In the lab, CrB2 (P6/mmm) shows a band gap of 0 eV (a metal, no gap).
Q: What does SCAN give for AlB2-type CrB2 (P6/mmm)?
A: The computed VBM–CBM gap is 0.00 eV.

Task: estimate the r2SCAN meta-GGA result for MoN (P63/mmc) (+2% biaxial strain in the (0001) plane) (remark: without LO-TO splitting).
Answer: maximum zone-center phonon frequency (no LO-TO splitting) 581 cm-1

As measured, unstrained HfV2 (Fd-3m) has a volume of 16.80 Å³/atom (diffraction).
Q: What does GGA-PBEsol give for cubic Laves phase HfV2 ((001) in-plane biaxial strain of +2%)?
A: The volume is 15.8 Å³/atom.

Task: estimate the r2SCAN meta-GGA result for Hf3SnO8 (Cmmm).
Answer: effective mass of electrons 0.67 m_0

Task: estimate the GGA-PBEsol result for Ga2AlSb3 (P3m1).
Answer: a-axis lattice constant 4.317 angstrom, lattice parameter c 21.35 angstrom, mass per unit volume 5.125 g/cm3, mean nearest-neighbour (NN) spacing 2.649 angstrom, shortest Sb–neighbor distance in the first coordination shell 2.646 angstrom and d_max from Sb to its first coordination shell 2.674 angstrom

Q: What does GGA-PBEsol give for LaScAl2O6 (I-42m)?
A: The orientationally averaged effective hole mass (harmonic average) is 1.008 m_0.

Q: What does GGA-PBE give for MnHfF6 (Fm-3m)?
A: The formation energy is -3.31 eV per atom.

Q: What does GGA-PBEsol give for Sc3Y2N5 (Immm)?
A: The softest optical mode frequency at q = 0 (negative if unstable) is 141.0 cm-1.